First-principles data

crystal, symmetry, case, method, remark, result, experiment
rock-salt CsCl, Fm-3m, "(110) surface, 9.8 Å film", DFT-PBEsol, -, electron affinity 1.20 eV, -
antifluorite Mg₂Si(110), -, 11.2 Å film, PBE+D3(BJ), -, electron affinity 3.74 eV, -
BaAgAs, P6₃/mmc, -, PET-OMAD-S (machine-learned potential), -, E_f -0.77 eV per atom, -
wurtzite ZnO, P6₃mc, -, DFT (r2SCAN), -, calculated bandgap energy 1.22 eV, band gap 3.44 eV (0 K)
BaScGeSi, -, "(010) film, about 8 Å thick (on the ordered crystal's own axes)", DFT-PBE, -, workfunction 3.32 eV, -
Heusler FeCo₂Ge, -, -, DFT-PBEsol, doubtful, density of states within about 0.2 eV of the Fermi energy 0.893 states/eV per atom; spin polarisation in the vicinity of the Fermi level -56.55 %, -
HfZrNb₂O₈, Pmm2, -, DFT-PBEsol, -, density of states within about 0.4 eV of the Fermi energy 0.481 states/eV per atom, -
VPd3Ni2SiGe2, Pm, -, DFT-PBEsol, -, volumetric mass density 9.010 g/cm3; mean nearest-neighbour distance 2.392 Å; lattice parameter along the a axis 6.139 Å; lattice constant b 3.577 Å; unit-cell edge length c 6.272 Å; lattice angle β of the conventional cell 117.8 deg, -
La₂Al₂I, P6₃/mmc, "S-on-I substitution, 25% S", DFT (r2SCAN), -, lattice parameter along the a axis 4.373 Å; unit-cell edge length c 17.48 Å; average of the 6 shortest interatomic distances from the doping site 3.130 Å; change in cell volume per atom -2.877 %, -
nantokite (CuCl), -, "(110)-oriented surface, 7.5 Å film", DFT (r2SCAN), -, mean nearest-neighbour distance 2.221 Å; slab thickness d between the centres of the outermost atoms 6.271 Å; separation of the closest pair of atoms 2.205 Å, -
AgSe, F-43m, "(110) surface, 19.0 Å film", revPBE+D3(BJ), -, density of states within about 0.2 eV of the Fermi energy 0.939 states/eV per atom, -
tetragonal PbO, -, "ultrathin sheet, 1 layer", DFT (LDA), -, calculated lowest direct bandgap 2.568 eV, "bulk PbO (P4/nmm): smallest direct gap 2.84 eV (300 K, optical absorption)"
YCu, -, "(110)-oriented film, about 7 Å thick", DFT-PBE, -, lattice parameter along the a axis 3.477 Å; lattice constant b 4.917 Å; mean nearest-neighbour distance 2.930 Å; z_max − z_min of the atomic positions 4.921 Å, -
AgTlI₂, I4/mcm, -, WC, -, calculated bandgap energy 1.18 eV, -
TaNbAsP, Pc, "O substituting for As, 25% O", DFT (r2SCAN), -, lattice parameter along the a axis 4.737 Å; lattice constant b 4.709 Å; unit-cell edge length c 6.197 Å; average of the 6 shortest interatomic distances from the doping site 2.453 Å; change in cell volume per atom -4.283 %, -
TiSe, Pnma, -, DFT-PBEsol, -, lattice parameter along the a axis 6.402 Å; lattice constant b 3.409 Å; unit-cell edge length c 6.176 Å; volumetric mass density 6.251 g/cm3; mean nearest-neighbour distance 2.514 Å; separation of the closest pair of atoms 2.514 Å, "a = 6.462, b = 3.494, c = 6.222 Å (X-ray diffraction, on the paper's own axes)"